First-principles data

compound	symmetry	case	functional	remark	result	observed
Al2 Bi3 In3 P2	#160	-	MACE-MPA-0 (machine-learned potential)	-	lowest optical phonon frequency at Γ (imaginary shown as negative) 19.58 cm⁻¹	-
MgCdPd3Si	R3m	-	vdW-DF3-opt2	-	electronic DOS in a window of about ±0.2 eV centered on the Fermi energy 0.215 states/eV per atom	-
Br2 F2 Pt1	#65	-	TASK	-	calculated min. direct gap 0.910 eV	-
O8 Sn1 Zr3	#215	-	PBE0	-	calculated E_gap 6.55 eV	-
C2 Mo3 N2 Zr1	#47	-	PBEsol	without LO-TO splitting	highest phonon wavenumber at q = 0 (without LO–TO splitting) 622 cm⁻¹	-
S2 Se3 Sn3 Te1	#156	-	rVV10	-	mean atomic volume 26.8 Å³/atom	-
Hg2 Rb2 Sn1 Te4	#12	-	HSEsol	-	calculated E_gap 0.73 eV	-
K1 Na2 O4 V1	#121	at 2.5 GPa	HSE06	-	calculated min. direct gap 5.577 eV	-
CaNiRuSi2	I-4m2	-	MACE-MPA-0 (machine-learned potential)	-	lowest optical phonon frequency at Γ (imaginary shown as negative) 152.9 cm⁻¹	-
ZrSi2C3	Imm2	on the lattice of TiSi2C3	SevenNet-0 (machine-learned potential)	without LO-TO splitting	highest phonon wavenumber at q = 0 (without LO–TO splitting) 843 cm⁻¹	-
Sc2ZnAl	P4/mmm	-	HSEsol	without LO-TO splitting	highest phonon wavenumber at q = 0 (without LO–TO splitting) 285 cm⁻¹	-
Ca1 O1	#186	-	HSE06	-	calculated min. direct gap 4.607 eV	Ca1 O1 (phase not stated): smallest direct gap = 6.88 eV (2 K, at X)
Ca4 Ga6 O13	#217	on the lattice of Ca4Al6O13	HSE06	-	calculated min. direct gap 5.129 eV	-
Ba1 In1 Pt1 Sn2	#44	+1.6% biaxial strain in the (001) plane, other dimensions held	PBEsol	-	lowest optical phonon frequency at Γ (imaginary shown as negative) 46.54 cm⁻¹	-
Ca1 Ge1 S2	#6	-	optB86b-vdW	-	enthalpy of formation -1.40 eV atom⁻¹	-
Hg1 Mg2 S1 Se2	#156	-	PBEsol	-	hole conductivity effective mass (directional harmonic mean) 0.227 m_e; G_Hill 15.02 GPa; E_Hill 41.03 GPa; elastic modulus C11 77.19 GPa; elastic modulus C12 41.09 GPa	-
CoCuAl2	P4/mmm	-	PBEsol	-	mean atomic volume 12.0 Å³/atom	-
Co3 Cu2 Fe1	#10	-	PBEsol	-	enthalpy of formation 0.14 eV atom⁻¹	-
As1 Bi1 Mg2 P2	#1	-	TPSS	-	effective mass of electrons 0.17 m_e	-
Cd1 Se1 Sn2 Te2	#5	-	LDA	doubtful: it includes the strain energy of another functional's geometry	enthalpy of formation -0.28 eV atom⁻¹	-
KLiCdSe2	I-4m2	-	PET-OMAD-S (machine-learned potential)	-	G_Hill 9.76 GPa; E_Hill 25.72 GPa; elastic modulus C11 56.97 GPa; elastic modulus C12 8.51 GPa; elastic modulus C13 10.97 GPa; elastic modulus C33 39.35 GPa	-
Al2 Cs2 P2 S1	#12	-	PET-OMat-S (machine-learned potential)	-	mean atomic volume 28.6 Å³/atom	-
α-Li2O	-	+4.5% uniaxial strain along [001]	HSE06	-	mean atomic volume 8.2 Å³/atom	unstrained Li2O (Fm-3m): volume = 8.23 Å³/atom (diffraction)
GaAl3Sb3As	R3m	-	r2SCAN	-	effective mass of electrons 0.10 m_e	-